Calculated properties

crystal & symmetry & theory & mean atomic volume [Å^3/atom] & observed \\
\hline
ZnAu$_{2}$F$_{8}$ & C2/m & r2SCAN+rVV10 & 13.4 & ZnAu2F8 (P21/c): volume = 14.07 Å³/atom (diffraction) \\
Be$_{3}$Zn$_{2}$S$_{5}$ & R3m & PBEsol & 16.2 & - \\
CsRbCa2AsSb & P4mm & r2SCAN & 39.3 & - \\
CaLaAuCu & F$\bar{4}$3m & LDA & 22.6 & - \\
B$_{5}$P$_{2}$As$_{2}$Sb & R3m & HISS & 13.4 & - \\
BaPdPbSi$_{2}$ & I4mm & SevenNet-l3i5 (machine-learned potential) & 23.7 & - \\
ZnZrO$_{3}$ & Pnma & r2SCAN & 11.5 & - \\
LiYI$_{4}$ & P2/m & PET-OMat-S+D3(BJ) (machine-learned potential) & 35.9 & - \\